First-principles data

MgCu2-type SrPt2, on the lattice of BaPt2 by r²SCAN → bulk modulus B 88 GPa
NbSeTe (space group P-6m2) by PBE+D3(BJ) → bulk modulus B 47 GPa
TaCu (space group P-6m2) by MACE-MPA-0 (machine-learned potential) → bulk modulus B 135 GPa
ruthenium diselenide (RuSe2) (space group Pnnm) by GGA-PBE → bulk modulus B 129 GPa
Ag3Cu2In (space group P-6m2) by PET-OMat-S (machine-learned potential) → bulk modulus B 86 GPa
MgInCH (space group P4/mmm) by GGA-PBEsol → bulk modulus B 100 GPa
rocksalt zirconium(IV) carbide (space group Fm-3m) by RPBE → bulk modulus B 215 GPa; vs experiment: bulk modulus 220 GPa (single crystal, 298 K)
TiNbSi2 (space group R-3m) by PET-MAD-S 1.6 (machine-learned potential) → bulk modulus B 133 GPa
niobium(III) nitride (NbN) (space group Fm-3m) by GGA-PBEsol → bulk modulus B 337 GPa; vs experiment: bulk modulus 348 GPa
SnReS4 (space group Imma) by MACE-MPA-0 (machine-learned potential) → bulk modulus B 35 GPa
Fe3Co2Ni (space group P-3m1) by MACE-MPA-0 (machine-learned potential) → bulk modulus B 191 GPa
SnSi4C2Ge3 (space group Cm) by SevenNet-l3i5 (machine-learned potential) → bulk modulus B 97 GPa
Al3P2As (space group Imm2) by MACE-MPA-0 (machine-learned potential) → bulk modulus B 94 GPa
Li2Cu4BiAsO8 (space group P4mm) by SevenNet-0 (machine-learned potential) → bulk modulus B 57 GPa
bcc elemental antimony by PBE+D3(BJ) → bulk modulus B 70 GPa; vs experiment: Sb (R-3m): bulk modulus 38.3 GPa (measurement temperature between 1 and 300 K)
Bi2O2Te (space group I4/mmm), on the lattice of Bi2O2Se by GGA-PBEsol → bulk modulus B 119 GPa